Simulation summary

Crystal & Symmetry & System & Method & Remark & V/N [Å³/atom] & observed \\
\hline
SiCl4 & I-43m, #217 & - & r2SCAN+D3(BJ) & doubtful: two programs disagree under rev-vdW-DF2 & 32 & - \\
LaZrBiO6 & P312, #149 & - & HSE06 & - & 15 & - \\
YInSe2 & R3m, #160 & - & PBEsol & doubtful: it relaxed to a cell whose proportions differ from the given one's by over 8% & 27 & - \\
TaZrMo2P4 & Amm2 & - & PET-OMat-S (machine-learned potential) & - & 16 & - \\
AlB2P3 & P3m1, #156 & at a pressure of 12 GPa & r2SCAN+D3(BJ)-ATM & - & 13 & - \\
Cs2ThBr2I4 & C2/m, #12 & - & r2SCAN & - & 46 & - \\
Mg2Pd2Al & Immm, #71 & - & LDA & - & 17 & - \\
TaTi2Ru & P4/mmm & - & r2SCAN+rVV10 & - & 16 & - \\
B11 TiAu & P4/nmm & +0.8% uniaxial strain along [001] & rev-vdW-DF2 & - & 17 & unstrained TiAu (Pm-3m): volume 17.23 Å³/atom (diffraction) \\
H2Hg2O3 & P-3m1, #164 & - & BEEF-vdW & - & 13 & - \\
WMoO6 & R3m & at 8 GPa & MACE-MPA-0 (machine-learned potential) & - & 14 & - \\
Ba2SrZr3O9 & P3m1, #156 & - & OFR2 & doubtful & 14 & - \\
TaMo5 & Cmmm & - & r2SCAN+D3(BJ)-ATM & - & 16 & - \\
MnIrPtAu & Pmmm, #47 & - & r2SCAN & not the ground state & 15 & - \\
ordered Si0.5Ge0.5 & I2_13, #199 & - & GFN1-xTB (tight binding) & - & 21 & - \\
IrPS & P2_13, #198 & - & MACE-MPA-0 (machine-learned potential) & - & 16 & - \\
ordered GeS0.5Se1.5 & Pmn2_1, #31 & - & rVV10 & - & 23 & - \\
CaAgCuSi2 & F222 & - & PBEsol & - & 17 & - \\
Ca4Zn3HgAs4 & P1, #1 & - & HISS & - & 24 & - \\
gray tin (Sn) & - & at a pressure of 0.5 GPa & PBEsol & - & 34 & Sn (Fd-3m) at ambient pressure: volume 34.19 Å³/atom (diffraction) \\
Pb2OFI & Cmme, #67 & - & MS1 & - & 24 & - \\
Ni2Ag3 & R-3m, #166 & - & r2SCAN & - & 15 & - \\
NbIrCo & P63/mmc & at 8 GPa & PBEsol & - & 13 & - \\
NaScTi2O6 & R3, #146 & - & PBEsol & - & 11 & - \\